Computed values

| crystal | space group | theory | remark | atomic volume [Å³ per atom] | measured |
|---|---|---|---|---|---|
| As$_{2}$Au$_{3}$H$_{3}$La$_{3}$P | No. 146 | DFT (PBEsol) | - | 17.7 | - |
| AuBa$_{2}$N | No. 160 | hybrid DFT (HSE06) | - | 28.5 | - |
| Al$_{8}$Ir$_{3}$Rh$_{3}$ | No. 6 | PET-MAD-S 1.6 (machine-learned potential) | - | 14.7 | - |
| Co$_{5}$Ta | No. 65 | DFT (r2SCAN) | - | 11.7 | - |
| Pt2Ag7 | P-62m | PET-OMAD-S (machine-learned potential) | - | 16.4 | - |
| GePbSi$_{3}$ | No. 44 | PET-MAD-S 1.6 (machine-learned potential) | - | 24.4 | - |
| MgGe2O5 | Pbam | DFT (PBEsol) | - | 10.1 | - |
| Co$_{3}$Fe$_{3}$Ni | No. 42 | EAM (force field) | - | 11.3 | - |
| Cs2RbI3 | Immm | DFT (r2SCAN) | - | 56.3 | - |
| BeCuSeTe | No. 9 | PET-MAD-S 1.6 (machine-learned potential) | - | 21.2 | - |
| Cl$_{2}$Ni | No. 14 | rVV10 | doubtful: it relaxed to a cell whose proportions differ from the given one's by over 8% | 20.6 | Cl2Ni (R-3m): volume 20.31 Å³/atom (diffraction) |
| GeS$_{8}$Si$_{3}$ | No. 121 | r²SCAN+D3(BJ) | - | 21.1 | - |
| Ca$_{2}$Ir$_{3}$Nb$_{4}$Pt | No. 38 | BEEF-vdW | - | 21.2 | - |
| Ti4Ni7AgAl4 | P-43m | r²SCAN+rVV10 | - | 12.9 | - |
| La2YSb3O8I2 | I4mm | hybrid DFT (HSE06) | - | 18.4 | - |
| Al$_{2}$AsB$_{4}$P$_{3}$Sb$_{2}$ | No. 8 | PET-OMAD-S (machine-learned potential) | - | 16.9 | - |
| Fe$_{13}$In$_{3}$ | No. 38 | DFT (r2SCAN) | - | 13.5 | - |
| Au2InSb | Pm | DFT (PBEsol) | - | 21.4 | - |
| CaIrO4 | P21/c | MACE-MPA-0 (machine-learned potential) | - | 12.3 | - |
| Cu2ZnSiS3Te | Cc | DFT (PBEsol) | - | 19.6 | - |
| FeCo2Ni2 | I4mm | DFT (PBEsol) | - | 10.5 | - |
| InGaAl4Se6 | Cm | rev-vdW-DF2 | - | 26.0 | - |
| BaCa$_{4}$Sr$_{2}$ | No. 156 | DFT (PBEsol) | - | 45.9 | - |
| AgPtTi | No. 10 | PET-OMat-S (machine-learned potential) | - | 16.4 | - |